Computed values

We ran HSE06 on lutetium(III) oxide [Pnma] (at the lattice parameters of Y2O3) and found that its calculated smallest direct gap is 4.649 eV. When unstrained Lu2O3 (Ia-3) is measured, the band gap is 5.79 eV (optical spectra).
We ran PBEsol on GaAl2BAs4 [Pmm2] (remark: doubtful) and found that its static dielectric constant is 13.4.